GeSiSn [P3m1] by DFT-HSE06 => lowest q = 0 optical phonon frequency ν_opt (minus sign if imaginary) 49.00 cm-1
HgSSeZn [R3m], -1.5% (0001) biaxial strain, out-of-plane dimension fixed by r2SCANh => computed direct band gap 0.675 eV, total energy per atom referenced to zero strain 4.738 meV per atom, average in-plane stress (σ_xx + σ_yy)/2 (tensile > 0) -2.152 GPa
AuInSn [P2/m] by DFT-PBEsol => computed band gap 0.00 eV
SrNb2Cu2 [I4/mmm], on the lattice of SrNb2Ir2 by DFT-HSE06 => average DOS within approximately ±0.2 eV of the Fermi level 1.232 states/eV per atom
Pb2Sn2S3Te [Pmmm] by DFT-PBEsol => computed band gap 0.00 eV
CuIr3 [Cmmm] by PET-MAD-S 1.6 (machine-learned potential) => G_H 132.7 GPa, Young's modulus E in the Hill approximation 336.6 GPa, Poisson's ratio (Voigt–Reuss–Hill average) 0.269, longitudinal wave speed c_L in a polycrystal 4.657 km s⁻¹, v_t (polycrystal) 2.620 km s⁻¹, Debye temperature from elastic constants 362.3 K
zinc-blende beryllium selenide [F-43m], P = 10 GPa by SOGGA11 => average high-frequency dielectric constant 6.407, static refractive index n(0) averaged over directions 2.531, optical anisotropy Δn (n_e − n_o) 0.000; vs measured: BeSe (F-43m) at ambient pressure: electronic permittivity = 6.1
CF2Sc2 [P-3m1] by HLE17 => computed band gap 1.31 eV
AuKTe [P6_3/mmc] by DFT-r2SCAN => ΔH_f -0.77 eV atom⁻¹
C4SiTaZr2 [P3m1], biaxially strained by +1.5% in the (11-20) plane by MACE-MPA-0 (machine-learned potential) => cell volume per atom 14.7 Å3/atom
AgAl3CuLa [P-6m2] by DFT-r2SCAN => average DOS within approximately ±0.2 eV of the Fermi level 0.281 states/eV per atom, Drude plasma energy ħω_p averaged over directions 4.396 eV, bare in-plane plasma frequency ω_p,ab 4.516 eV, intraband plasma frequency ω_p (E ∥ c) 4.146 eV, bulk resistivity × MFP, directional mean 18.19 10⁻¹⁶ Ω m², ρλ figure of merit for basal-plane transport 16.82 10⁻¹⁶ Ω m²
potassium bismuth sulfide [P-3m1] by DFT-HSE06 => computed direct band gap 2.458 eV, median optical transition energy 4.921 eV; vs measured: KBiS2 (alloy, Fm-3m): band gap = 1.23 eV (diffuse reflectance)
Co2Si [Fm-3m], -2% biaxial strain in the (001) plane by DFT-r2SCAN (remark: without LO-TO splitting) => ω_max(Γ) 449 cm-1
W2Ru3Ir3 [Amm2] by DFT-HSE06 => computed band gap 0.00 eV
GePtV [P2_1/m] by DFT-PBEsol => Debye temperature from elastic constants 353.1 K
SnGe [P63mc], +1% uniaxial strain along [0001] by DFT (LDA) => average DOS within approximately ±0.2 eV of the Fermi level 0.054 states/eV per atom
MoO4Ta [P-42_1m] by DFT-r2SCAN => ΔH_f -2.47 eV atom⁻¹
Nb3SeTe8 [C2/m] by rVV10 => lowest q = 0 optical phonon frequency ν_opt (minus sign if imaginary) -31.29 cm-1
Al2BrIS2 [Pmm2] by DFT (LDA) => cell volume per atom 23.2 Å3/atom
BeMg3S4 [R-3m] by DFT-HSE06 => electron effective mass m* 0.36 m_0
AuHf2Pt [Cmmm] by HISS => average DOS within approximately ±0.2 eV of the Fermi level 0.601 states/eV per atom, mean Fermi velocity ⟨v_F⟩ 5.542 10⁵ m/s
AgScY2 [P4mm] by DFT-PBEsol => lowest q = 0 optical phonon frequency ν_opt (minus sign if imaginary) 86.80 cm-1, phonon-limited basal-plane resistivity at 300 K 54.61 micro-ohm cm, phonon contribution to the c-axis resistivity at 300 K 130.6 micro-ohm cm, electron-phonon interaction constant lambda 0.625, electron mean free path at 300 K 2.141 nm
cobalt(II) selenide [P6_3/mmc] by DFT-r2SCAN => Debye temperature from elastic constants 341.2 K
antifluorite magnesium silicide, biaxially strained by -2% in the (111) plane by DFT-PBEsol => total energy per atom referenced to zero strain 7.423 meV per atom, average in-plane stress (σ_xx + σ_yy)/2 (tensile > 0) -2.913 GPa
CMoNbRu [P-6m2] by DFT-r2SCAN => cell volume per atom 13.3 Å3/atom
GaNi2Pd [P4/mmm] by DFT-PBEsol (remark: without LO-TO splitting) => ω_max(Γ) 267 cm-1
KSTl [P2_1/m] by revPBE0 => computed band gap 2.94 eV
Fe4Nb3Sb4V [P-43m] by r2SCAN+rVV10 (remark: doubtful: it includes the strain energy of another functional's geometry) => mixing energy relative to NbFeSb and VFeSb in the F-43m structure 11.41 meV per atom
Pt3SSe4Te [Cm] by optB88-vdW => cell volume per atom 21.7 Å3/atom
Mg2TiRh4In [P4/mmm] by PET-OMat-S (machine-learned potential) => bulk modulus B 146 GPa
AsCa4OSb [I4mm], biaxially strained by -0.8% in the (100) plane by DFT-HSE06 => cell volume per atom 24.1 Å3/atom
SrZn2 [Imma], on the lattice of SrAl2 by DFT-r2SCAN (remark: doubtful) => Drude plasma energy ħω_p averaged over directions 3.600 eV